Computed values

| Compound | Symmetry | System | expt. | Method | Remark | Vacuum work function [eV] |
|---|---|---|---|---|---|---|
| (11-20)-oriented Co2PdNi surface | R-3m | thickness t = 5.1 Å | - | PBEsol | - | 4.68 |
| rock-salt NbC | Fm-3m | (001) surface, 4.4 Å film | NbC (Fm-3m): work function = 4.02 eV (298 K) | PBE | - | 3.32 |
| NiGa2S4 | - | sheet | - | PBEsol | - | 4.29 |
| (100)-oriented CoNiSi4 surface | C2/m | thickness t = 12.4 Å | - | LDA | - | 5.05 |
| (100)-oriented ordered PdSn0.5Ge0.5 surface | Pmn2_1 | thickness t = 5.3 Å | - | PBEsol | - | 4.39 |
| (010)-oriented Ti2Ni2GeSi surface | P2_1/m | thickness t = 7.3 Å | - | r2SCAN+rVV10 | - | 4.56 |
| ZrTiSn2S4Se4 | - | nanosheet | - | WC | doubtful | 5.73 |
| (111)-oriented CaF2-type cobalt disilicide surface | - | thickness t = 12.3 Å | CoSi2 (Fm-3m): work function = 4.77 eV (photoemission in ultrahigh vacuum) | LDA | - | 5.18 |
| (11-20)-oriented WCr2P3 surface | P-6m2 | thickness t = 9.3 Å | - | PBEsol | doubtful | 4.77 |
| CoFe | Cmmm | (100) surface, 8.3 Å film | - | PBEsol | - | 4.21 |
| (100)-oriented ZrTi2N3 surface | C2/m | thickness t = 6.5 Å | - | LDA | - | 2.93 |
| AlBNP | Cm | (010) surface, 4.6 Å film | - | PBE+D3(BJ) | - | 4.32 |
| (010)-oriented ordered W0.5Mo0.5 surface | Cmmm | thickness t = 9.0 Å | - | PBE | - | 4.76 |
| (010)-oriented PtPdSi2 surface | P2_1/m | thickness t = 5.3 Å | - | r²SCAN | - | 4.77 |
| CrWB2 | Amm2 | (010) surface, 6.1 Å film | - | LDA | doubtful | 5.01 |
| Hf3SSe3Te2 | Cm | sheet, 2 layers | - | LDA | doubtful | 5.30 |
| MnAu2Al | Fm-3m | (110) surface, 6.8 Å film | - | PBE | - | 4.54 |
| C | - | sheet | - | PBE | - | 4.22 |
| (11-20)-oriented CoNi2Si6 surface | P-3m1 | thickness t = 3.8 Å | - | PBE | - | 4.60 |
| (001)-oriented Ni3Sn2Bi2 surface | C2/m | thickness t = 5.2 Å | - | vdW-DF | doubtful | 4.07 |
| TiWAl6 | C2/m | (010) surface, 3.8 Å film | - | PBE | - | 4.30 |
| TiSeTe | P3m1 | nanosheet, 3 ML | - | rev-vdW-DF2 | doubtful | 4.97 |
| TaPt3S8 | - | nanosheet | - | PBEsol | - | 5.15 |
| (111)-oriented CuAl3 surface | Pm-3m | thickness t = 4.5 Å | - | PBE | - | 4.24 |